TaNbW2O8 (space group Pm), +3% uniaxial strain along [001] by DFT (PBEsol) -> atomic volume 11.3 Å3/atom
FO7Sb3 (space group Cmmm) by PW91 -> atomic volume 13.2 Å3/atom
Bi2O4RbTl (space group C2) by SevenNet-0+D3(BJ) (machine-learned potential) -> atomic volume 20.9 Å3/atom
cubic caesium lead bromide, at 2 GPa by PET-OMat-S (machine-learned potential) -> atomic volume 39.7 Å3/atom; vs experiment: CsPbBr3 (Pm-3m) at ambient pressure: volume 40.45 Å³/atom (diffraction)
AlGa2N2Sb (space group P3m1) by MACE-MPA-0 (machine-learned potential) -> atomic volume 16.6 Å3/atom
MnMoP2 (space group P-6m2), at 3 GPa by DFT (PBEsol) -> atomic volume 12.9 Å3/atom
geikielite (magnesium titanium trioxide) by DFT-LDA -> atomic volume 9.9 Å3/atom; vs experiment: volume 10.25 Å³/atom (diffraction)
AlGa5N6 (space group Cm), +2.4% biaxial strain in the (010) plane by DFT (PBEsol) -> atomic volume 11.6 Å3/atom
InSe (space group R3m), at 1.5 GPa by vdW-DF-cx -> atomic volume 28.3 Å3/atom
Mn6O (space group P-31m), +1.5% uniaxial strain along [0001] by DFT (PBE) -> atomic volume 10.2 Å3/atom
GdOPZn (space group R-3m), +0.5% uniaxial strain along [1-100] by DFT (PBEsol) -> atomic volume 16.4 Å3/atom
Al4Mo6Nb5Ta (space group C2), -2.4% biaxial strain in the (001) plane by DFT (PBE) -> atomic volume 15.8 Å3/atom
CuNaSe (space group P4/nmm), +1% uniaxial strain along [110] by CHGNet 0.3.0 (machine-learned potential) -> atomic volume 19.2 Å3/atom; vs experiment: unstrained CuNaSe (P4/nmm): volume 19.11 Å³/atom (diffraction)
Ge2SiSn (space group P-4m2) by MACE-MPA-0 (machine-learned potential) -> atomic volume 25.0 Å3/atom
GeSiW (space group I4mm), -2% biaxial strain in the (001) plane by PET-OMat-S (machine-learned potential) -> atomic volume 14.1 Å3/atom
PdPt2Te3 (space group Cmc21), -1% biaxial strain in the (001) plane by PET-OMat-S (machine-learned potential) -> atomic volume 22.1 Å3/atom
AlInSb2 (space group R3m) by DFT (PBE) -> atomic volume 33.1 Å3/atom
AlCCrTa (space group P63mc) by DFT (PBE) -> atomic volume 12.9 Å3/atom
NbO5Ta (space group Pm) by CHGNet 0.3.0 (machine-learned potential) (remark: doubtful) -> atomic volume 14.3 Å3/atom
CHfNW (space group P3m1) by DFT (PBEsol) -> atomic volume 10.8 Å3/atom
Ge5Si4Sn (space group R3m) by GFN1-xTB (tight binding) -> atomic volume 24.0 Å3/atom
GaInNSb (space group R3m) by DFT-LDA -> atomic volume 19.2 Å3/atom
ScY (space group R-3m) by PET-OMat-S (machine-learned potential) -> atomic volume 28.3 Å3/atom
B8CrFe (space group C2/m) by PET-OMat-S (machine-learned potential) -> atomic volume 7.4 Å3/atom
stannite Cu2HgSiTe4 (space group I-42m), +0.75% uniaxial strain along [110] by MACE-MPA-0 (machine-learned potential) -> atomic volume 29.2 Å3/atom
W3MoO12 (space group I4mm) by RPBE -> atomic volume 15.0 Å3/atom
AsIn4P3 (space group R3m), +2% biaxial strain in the (0001) plane by PET-OMAD-S (machine-learned potential) -> atomic volume 26.8 Å3/atom
4H-carborundum (space group P63mc), +2% uniaxial strain along [0001] by PET-OMAD-S (machine-learned potential) -> atomic volume 10.5 Å3/atom; vs experiment: unstrained SiC (R3m): volume 10.36 Å³/atom (diffraction)
Al4As3Sb (space group Cm), +1% biaxial strain in the (010) plane by DFT (PBE) -> atomic volume 25.5 Å3/atom
Al2Ga2O8Sn (space group C2/m) by DFT (PBE) -> atomic volume 11.4 Å3/atom
rock-salt ZrN (space group Fm-3m), at 10 GPa by DFT (r2SCAN) -> atomic volume 11.6 Å3/atom; vs experiment: ZrN (Fm-3m) at ambient pressure: volume 11.99 Å³/atom (diffraction)
HfNbO6Pb2 (space group P4/mmm), P4/mmm order with 33% unlike pairs by DFT (r2SCAN) -> atomic volume 13.7 Å3/atom